We ran DFT (LDA) on CaAlSiH (11-20) (P3m1) (8.2 Å film) and found that its EA is 3.82 eV.

We ran hybrid DFT (HSE06) on O at the N position (ON) (next to 6 Ti) in ScTiSnN (P-3m1) (1 in 8) and found that its average DOS within approximately ±0.4 eV of the Fermi level is 0.376 states/eV per atom.

When EuHgPb (10-10) (P6_3mc) (17.2 Å film) is calculated with HSEsol, the computed band gap is 0.00 eV.

We ran GAM on TaMo2CN2 (11-20) (P-6m2) (7.2 Å film) (remark: doubtful: it includes the strain energy of another functional's geometry) and found that its surface energy per unit area is 2.54 J/m^2.

We ran DFT (r2SCAN) on a neutral Mg antisite on the In site (MgIn) (site 4 of 4) in SrMg2In9 (P4/mmm) (24-atom cell) and found that its mean radial displacement of the defect's first coordination shell (positive outward) is -0.050 Å and its greatest distance moved by any host atom is 0.519 Å.

We ran PET-OMat-S (machine-learned potential) on Mn6Si3Ge (R3m) and found that its E_f is -0.24 eV per atom.

When Sn at the Fe position (SnFe) in FeCu4S4 (I-42m) (1 in 4) is calculated with DFT (LDA) (remark: doubtful: it includes the strain energy of another functional's geometry), the substitutional energy is 2.07 eV.

We ran PET-OMat-S (machine-learned potential) on CoPt2Cu (100) (I4/mmm) (3.8 Å film) and found that its surface energy per unit area is 1.89 J/m^2.

When the (100) surface of In2Ga3P4As (Imm2) (4.0 Å film) is calculated with DFT-PBEsol, the EA is 3.93 eV.

When In3GaN4 (11-20) (R-3m) (6.4 Å film) is calculated with DFT (r2SCAN), the surface energy per unit area is 1.56 J/m^2.

When Pt substituting for Y in CrB-type YSi (Cmcm) (12.5% Pt) is calculated with DFT-PBEsol, the average DOS within approximately ±0.4 eV of the Fermi level is 0.518 states/eV per atom.

We ran hybrid DFT (HSE06) on Ag2HgSiSeTe3 (Cm) and found that its computed band gap is 0.85 eV.

We ran hybrid DFT (HSE06) on LaYO3 (P-6m2) and found that its computed widest DOS gap near the Fermi level EF is 3.145 eV and its computed highest occupied to lowest unoccupied eigenvalue gap is 3.145 eV.

When S at the P position (SP) in BaSrPd2P2 (P-3m1) (1 in 8) is calculated with MACE-MPA-0 (machine-learned potential), the substitutional energy is -1.03 eV.

When the (100) surface of K4AgCl5 (I4) (14.3 Å film) is calculated with sX-LDA (remark: doubtful: it includes the strain energy of another functional's geometry), the surface energy per unit area is 0.24 J/m^2.

When a neutral vacancy on the Nb sublattice (VNb) (site 4 of 4) in Hf2Nb4CN5 (P3m1) (48-atom cell, from the pure elements) is calculated with DFT-PBEsol, the formation enthalpy is 2.83 eV.

We ran hybrid DFT (HSE06) on RuAl2 (I4/mmm) and found that its computed widest DOS gap near the Fermi level EF is 0.449 eV and its computed highest occupied to lowest unoccupied eigenvalue gap is 0.449 eV. Measurements on RuAl2 (Fddd) find a band gap of 0.3 eV (polycrystal, 95% dense, Arrhenius fit of resistivity above 500 K).

We ran rev-vdW-DF2 on ZrSe5 (Cmcm) and found that its E_f is -0.71 eV per atom.

We ran HSE06+D3(BJ) on the neutral Br self-interstitial (Br_i) in VBr2 (P-3m1) (27-atom cell, V-rich) (remark: not the ground state; doubtful: it includes the strain energy of another functional's geometry) and found that its formation enthalpy is 4.66 eV.

We ran DFT (r2SCAN) on Ir3Ni (I4/mmm) and found that its cell length a is 3.756 Å, its lattice constant c is 7.583 Å, its ρ is 19.72 g/cm3, its mean nearest-neighbour (NN) spacing is 2.656 Å and its shortest interatomic contact is 2.656 Å.

When Rh at the Ge position (RhGe) in rutile GeO2 (1 in 16) is calculated with hybrid DFT (HSE06), the substitutional energy is 2.96 eV.

We ran DFT-PBEsol on ScTa2Ru (Immm) and found that its E_f is -0.25 eV per atom.

When Sr4Se3Te (I4/mmm) is calculated with hybrid DFT (HSE06), the c44 is 20.57 GPa, the VRH Poisson's ratio is 0.231, the longitudinal wave speed cL in a polycrystal is 4.101 km/s, the transverse acoustic velocity vT in polycrystalline form is 2.425 km/s and the θD^el is 250.3 K.

We ran DFT (r2SCAN) on NiCu8 (I4/mmm) and found that its atomic volume is 11.3 Å^3/atom.